With r2SCAN+rVV10, we obtain for Sr3Lu4O9 (R32) a mean atomic volume of 15.2 Å^3/atom. Calculations on Sc5Pd4Si6 (Immm) with r2SCAN yield a mean atomic volume of 16.6 Å^3/atom. In experiments on it, the volume is 16.50 Å³/atom (293 K, diffraction). With r2SCAN, we obtain for Sb2AsTe (R-3m) a mean atomic volume of 27.7 Å^3/atom. Calculations on BiPtS (P213) with r2SCAN yield a mean atomic volume of 21.4 Å^3/atom. Calculations on CsPd2O3 (R-3m) with r2SCAN yield a mean atomic volume of 18.8 Å^3/atom. Calculations on Ag2MoO4 (Fd-3m) with r2SCAN yield a mean atomic volume of 14.4 Å^3/atom. In experiments on it, the volume is 14.45 Å³/atom (298 K, diffraction). Calculations on orthorhombic lanthanum scandium oxide (Pnma) with HSE06 yield a mean atomic volume of 13.2 Å^3/atom. When it is measured, the volume is 13.31 Å³/atom (diffraction). Calculations on half-Heusler NiZnSb with r2SCAN yield a mean atomic volume of 17.0 Å^3/atom. With PBEsol, we obtain for Y3GeN (P4/mbm) a mean atomic volume of 20.3 Å^3/atom. With r2SCAN+rVV10, we obtain for BiAl2Se4 (P4/nnc) a mean atomic volume of 27.0 Å^3/atom. Calculations on Sr2GaGeP (P21/m) with r2SCAN+rVV10 yield a mean atomic volume of 28.1 Å^3/atom. Calculations on Y4MgS7 (Cm) with r2SCAN+rVV10 yield a mean atomic volume of 21.9 Å^3/atom.